Computed values

| compound | space group | system | functional | remark | result | lab value |
|---|---|---|---|---|---|---|
| fluorite-type cobalt disilicide | - | - | PW91 | - | atomic volume 12.9 A^3/atom | volume = 12.87 Å³/atom (diffraction) |
| Y2InN3 | I4/mmm, tetragonal | - | PBEsol | doubtful | average ε∞ 10.79 | - |
| Sr3Hf3Al2C2 | P-4m2 | - | PET-OMat-S (machine-learned potential) | - | enthalpy of formation 0.10 eV per atom | - |
| ZnWO3 | C2/m, monoclinic | - | PBE | without LO-TO splitting | highest-frequency Γ mode without LO–TO splitting 733 cm^-1 | - |
| ZnSnPAs | I212121, orthorhombic | -2% biaxial strain in the (001) plane | PBE | - | atomic volume 24.2 A^3/atom | - |
| HfZrN2 | Pmmn, orthorhombic | +2% biaxial strain in the (001) plane | SevenNet-0 (machine-learned potential) | - | atomic volume 12.2 A^3/atom | - |
| Ag2Cu2SeTe | P4mm | on the lattice of Na2Cu2SeTe | r2SCAN | - | D(E) averaged from about 0.2 eV below to about 0.2 eV above EF 0.095 states/eV per atom | - |
| ZnGeO3 | Pnma | - | HSE06@PBE | - | computed VBM–CBM gap 3.84 eV | - |
| zinc-blende copper monochloride | F-43m, cubic | - | PBEsol | without LO-TO splitting | highest-frequency Γ mode without LO–TO splitting 186 cm^-1 | highest zone-centre phonon = 173 cm⁻¹ (single crystal, 80 K, Raman) |
| HfCo2PdSi4 | Pm, monoclinic | -0.75% biaxial strain in the (010) plane | r2SCAN | - | D(E) averaged from about 0.2 eV below to about 0.2 eV above EF 0.406 states/eV per atom; total energy per atom referenced to zero strain 1.290 meV atom⁻¹; average in-plane stress (σxx + σyy)/2 (tensile > 0) -1.902 GPa | - |
| Al2NP | P3m1, trigonal | - | r2SCAN | - | bulk modulus 122 GPa | - |
| AlGa2P3 | I-4m2, tetragonal | - | PBEsol | - | lattice parameter a 3.855 Å; unit cell dimension c 16.33 Å; crystallographic density Dx 3.548 g/cm³; mean nearest-neighbour distance 2.359 Å | - |